DFT results

MgFeIr in Imma, spins up-up-down-down
functional: GGA-PBEsol
average nearest-neighbor distance ⟨dNN⟩: 2.570 Å

Ga6AlN2P5 in Cm
functional: r2SCAN meta-GGA
mean atomic volume: 17.3 Å³ per atom

TiCrAl6 in #123
functional: r2SCAN meta-GGA
calculated E_gap: 0.00 eV

Lu3TlC in #221
functional: r2SCAN meta-GGA
bulk modulus K: 95 GPa

CsRbIrCl4Br2 in #119, (001) plane strained biaxially by +3.6%
functional: r2SCAN meta-GGA
mean atomic volume: 31.0 Å³ per atom

Na2AlGaS4 in #5
functional: DFT-LDA
directionally averaged hole effective mass (harmonic mean): 0.751 m_0

Zr4Te5S3 in Cm
functional: r2SCAN+D3(BJ)
ΔHf: -1.35 eV/atom

BaSrHgSi in #216
functional: HSE06 hybrid DFT
calculated direct band gap: 0.632 eV

Pd4InSn2Sb in #25
functional: r2SCAN meta-GGA
bulk modulus K: 112 GPa

In2BiS4 in #74, [010] axis strained uniaxially by +4.5%
functional: r2SCAN meta-GGA
a: 7.819 Å
lattice parameter b: 8.468 Å
length of lattice vector c: 11.01 Å
density: 5.166 g/cm³
average nearest-neighbor distance ⟨dNN⟩: 2.656 Å
minimum first-shell distance around S: 2.595 Å

CeAgCd2 in #221
functional: r2SCAN meta-GGA
net magnetic moment μ: 0.41 μB per atom

Sc6WO12 in #148, (0001) plane strained biaxially by -1.2%
functional: r2SCAN meta-GGA
remark: doubtful
me*: 4.19 m_0

wurtzite-derived BeSiN2, (010) plane strained biaxially by -1.5%
functional: HSE06 hybrid DFT
mean atomic volume: 8.1 Å³ per atom
experiment: unstrained BeSiN2 (Pna21): volume = 8.36 Å³/atom (diffraction)

L12 PtNi3 in #221, shear strain of +2.4% between the [110] and [001] directions
functional: WC
net magnetic moment μ: 0.56 μB per atom
experiment: unstrained PtNi3 (Cu3Au type (L1_2), ordered, Pm-3m): saturation moment per atom = 0.38 μB (annealed, ordered; extrapolated to 0 K)

orthorhombic tridymite (SiO2) in #20
functional: HISS
calculated direct band gap: 8.406 eV
experiment: SiO2 (P42/mnm): optical gap = 8.75 eV (single crystal, 290 K, optical absorption threshold)

LaYNi4Si4 in #65
functional: mBEEF
remark: doubtful: it includes the strain energy of another functional's geometry
ΔHf: -0.77 eV/atom

marcasite FeS2
functional: TPSS
directionally averaged hole effective mass (harmonic mean): 0.834 m_0

Au6InSn in #65
functional: PET-OMat-S (machine-learned potential)
ΔHf: -0.11 eV/atom

Cs4CrGeBr12 in #166
functional: GGA-PBEsol
density of electronic states g(E) within roughly 0.4 eV on either side of the Fermi level: 0.766 states/eV per atom
spin polarisation in the vicinity of the Fermi level: 30.05 %
largest single-site spin moment (m_max): 2.160 μB

Tl2MgH4 in I4/mmm
functional: GGA-PBEsol
density: 7.127 g/cm³
average nearest-neighbor distance ⟨dNN⟩: 2.181 Å
a: 3.918 Å
length of lattice vector c: 13.27 Å
⟨dNN⟩ (Tl site, 9-fold coordination): 2.759 Å

TaNb3As4 in P21/m, at 3 GPa
functional: r2SCAN meta-GGA
density: 8.795 g/cm³
average nearest-neighbor distance ⟨dNN⟩: 2.564 Å
⟨dNN⟩ (As site, 6-fold coordination): 2.736 Å

HfFeCo4 in #216
functional: HISS
net magnetic moment μ: 1.43 μB per atom

CoIrGeSi3 in #160
functional: r2SCAN-L
ΔHf: -0.28 eV/atom

Cs2Ag2ZrSe4 in #21
functional: SevenNet-0+D3(BJ) (machine-learned potential)
remark: without LO-TO splitting
highest phonon wavenumber at q = 0 (without LO–TO splitting): 234 1/cm

BaCa2Ag3O6 in #12
functional: MACE-MPA-0 (machine-learned potential)
minimum optical phonon frequency ω_min at the Γ point (imaginary modes negative): -38.65 1/cm

Mo4Rh8Co3Ir in #8
functional: HSE06 hybrid DFT
net magnetic moment μ: 0.36 μB per atom

Ga2Al3As4Sb in #44
functional: r2SCAN meta-GGA
bulk modulus K: 70 GPa

In8P7Sb in P-4m2, on the lattice of In8As7Sb
functional: GFN1-xTB (tight binding)
bulk modulus K: 49 GPa

TiP2O6F2 in #147
functional: SevenNet-0+D3(BJ) (machine-learned potential)
minimum optical phonon frequency ω_min at the Γ point (imaginary modes negative): 58.46 1/cm

MgIr2N6 in #65
functional: MACE-MPA-0 (machine-learned potential)
minimum optical phonon frequency ω_min at the Γ point (imaginary modes negative): -135.3 1/cm

PtPd3Ge2Si2 in #99
functional: GGA-PBEsol
a: 3.414 Å
length of lattice vector c: 10.15 Å
density: 10.05 g/cm³
average nearest-neighbor distance ⟨dNN⟩: 2.475 Å

NbCo2NiSi5 in #156, [1-100] axis strained uniaxially by +1.5%
functional: HSE06 hybrid DFT
density of electronic states g(E) within roughly 0.2 eV on either side of the Fermi level: 0.156 states/eV per atom